Calculated properties

Within PET-OMat-S (machine-learned potential), Gd2CoAl4Si2 (space group I4/mmm) is found to have a mean atomic volume of 18.3 Å³ per atom.

Within DFT-r2SCAN, WSb4 (space group C2/c) is found to have a mean atomic volume of 27.0 Å³ per atom.

Within DFT-HSE06, Ga4AlInN6 (space group Cmmm) (+1.6% uniaxial strain along [001]) is found to have a mean atomic volume of 9.8 Å³ per atom.

KBaP (space group F-43m) was studied in LAK, where its mean atomic volume equals 37.5 Å³ per atom.

Within DFT-r2SCAN, NaRuFeP2 (space group I-4m2) is found to have a mean atomic volume of 14.5 Å³ per atom.

Pt4P2O9 (space group Pnma) was studied in DFT-PBEsol, where its mean atomic volume equals 12.4 Å³ per atom.

Mg2OS (space group Pmmn) was studied in CHGNet 0.3.0 (machine-learned potential), where its mean atomic volume equals 14.2 Å³ per atom.

ordered Cd0.25Zn0.75S (space group P-4m2) was studied in DFT-PBEsol, where its mean atomic volume equals 20.5 Å³ per atom.

α-MoB2 was studied in DFT-r2SCAN, where its mean atomic volume equals 8.8 Å³ per atom. In the lab, it shows a volume of 8.36 Å³/atom (diffraction).

NbPtSi (space group Imma) was studied in DFT-r2SCAN, where its mean atomic volume equals 15.0 Å³ per atom. Experimentally, NbPtSi (Pnma) has a volume of 15.00 Å³/atom (diffraction).

Mg4RuAg3 (space group P4/mmm) was studied in DFT-r2SCAN, where its mean atomic volume equals 17.1 Å³ per atom.

Within DFT-PBEsol, Ti2C (space group P-3m1) is found to have a mean atomic volume of 12.9 Å³ per atom.

Within DFT-r2SCAN, TiFe2Al (space group P4/mmm) is found to have a mean atomic volume of 12.2 Å³ per atom.

Within SCAN+rVV10, Sc2SiS (space group R-3m) is found to have a mean atomic volume of 19.0 Å³ per atom.

Within vdW-DF-cx, TiSiC2 (space group R3m) is found to have a mean atomic volume of 11.8 Å³ per atom.

Within HSE06+D3, tetragonal CHN (space group I4mm) (at 1 GPa) is found to have a mean atomic volume of 12.3 Å³ per atom.